{"compound": "monoclinic ruthenium cobalt nickel silicide (RuCo2NiSi8)", "space_group": "P2/m", "system": "+1% biaxial strain in the (001) plane", "method": "GFN1-xTB (tight binding)", "mean atomic volume [A^3/atom]": 14.7}
{"compound": "Re2Mo2S3Te5", "space_group": "Pm", "method": "r²SCAN+D3(BJ)", "mean atomic volume [A^3/atom]": 22.9}
{"compound": "Sn3Ge2", "space_group": "P4/mbm", "system": "+0.5% uniaxial strain along [110]", "method": "GGA-PBE", "mean atomic volume [A^3/atom]": 24.5}
{"compound": "FeSi-type ruthenium monosilicide", "space_group": "P213", "method": "PET-OMat-S+D3(BJ) (machine-learned potential)", "mean atomic volume [A^3/atom]": 12.8}
{"compound": "trigonal intermetallic Au3Ag2Cu2Al2", "space_group": "P3m1", "system": "at 3 GPa", "method": "EAM (force field)", "mean atomic volume [A^3/atom]": 15.6}
{"compound": "Pb3Si3N8", "space_group": "R3", "method": "GGA-PBEsol", "mean atomic volume [A^3/atom]": 12.8}
{"compound": "LaAgGe2O6", "space_group": "P4/mmm", "system": "at 8 GPa", "method": "GGA-PBE", "mean atomic volume [A^3/atom]": 10.9}
{"compound": "ScLiH2F2", "space_group": "R3m", "method": "PBE+D3(BJ)", "mean atomic volume [A^3/atom]": 10.4}
{"compound": "tetragonal Mg4GeSiO8", "space_group": "I-4", "method": "SevenNet-0 (machine-learned potential)", "mean atomic volume [A^3/atom]": 12.1}
{"compound": "trigonal ordered WS0.25Se1.75", "space_group": "P3m1", "method": "PBE+D3(BJ)", "mean atomic volume [A^3/atom]": 19.5}
{"compound": "orthorhombic intermetallic NiAuSn8", "space_group": "C222", "system": "+2% biaxial strain in the (001) plane", "method": "GGA-PBEsol", "mean atomic volume [A^3/atom]": 24.1}
{"compound": "monoclinic iron nickel boride (FeNiB2)", "space_group": "P21/m", "system": "-0.75% uniaxial strain along [100]", "method": "MACE-MPA-0 (machine-learned potential)", "mean atomic volume [A^3/atom]": 7.9}
{"compound": "ZrZnP", "space_group": "P-62m", "system": "+2.4% uniaxial strain along [0001]", "method": "PET-MAD-S 1.6 (machine-learned potential)", "mean atomic volume [A^3/atom]": 16.0}
{"compound": "LaFe2BSi", "space_group": "Cmcm", "method": "GGA-PBE", "mean atomic volume [A^3/atom]": 15.0}
{"compound": "rock-salt RbBr", "space_group": "Fm-3m", "method": "revPBE+D3(BJ)", "mean atomic volume [A^3/atom]": 42.4, "experiment": "volume 40.65 Å³/atom (diffraction)"}
{"compound": "Sc2OSeTe", "space_group": "P1", "method": "MACE-MPA-0 (machine-learned potential)", "mean atomic volume [A^3/atom]": 20.1}
{"compound": "InP", "space_group": "P-6m2", "method": "GGA-PBEsol", "mean atomic volume [A^3/atom]": 20.9, "experiment": "InP (F-43m): volume 25.27 Å³/atom (diffraction)"}
{"compound": "petedunnite (CaZnSi2O6)", "space_group": "C2/c", "method": "SevenNet-l3i5 (machine-learned potential)", "mean atomic volume [A^3/atom]": 11.6, "experiment": "volume 11.18 Å³/atom (diffraction)"}
{"compound": "cubic indium(I) bromide", "space_group": "Pm-3m", "method": "GGA-PBEsol", "mean atomic volume [A^3/atom]": 29.1, "experiment": "InBr (Cmcm): volume 32.67 Å³/atom (diffraction)"}
{"compound": "3R-cuprous aluminate", "method": "optB88-vdW", "mean atomic volume [A^3/atom]": 10.2, "experiment": "volume 10.04 Å³/atom (diffraction)"}
{"compound": "rhombohedral potassium hexafluoroarsenate", "system": "-1.5% uniaxial strain along [11-20]", "method": "GGA-PBE", "mean atomic volume [A^3/atom]": 15.4, "experiment": "unstrained KAsF6 (R-3): volume 14.17 Å³/atom (291 K, diffraction)"}
{"compound": "Pt2Pd3Ge2Sn3", "space_group": "P3m1", "system": "at 4 GPa", "method": "r²SCAN", "mean atomic volume [A^3/atom]": 19.4}
{"compound": "ThSbTe", "space_group": "P4/nmm", "system": "+1% biaxial strain in the (100) plane", "method": "r²SCAN", "mean atomic volume [A^3/atom]": 30.6}
{"compound": "rhombohedral zirconium tungsten silicide (Zr4WSi5)", "space_group": "R-3m", "system": "at 6 GPa", "method": "MACE-MPA-0 (machine-learned potential)", "mean atomic volume [A^3/atom]": 17.8}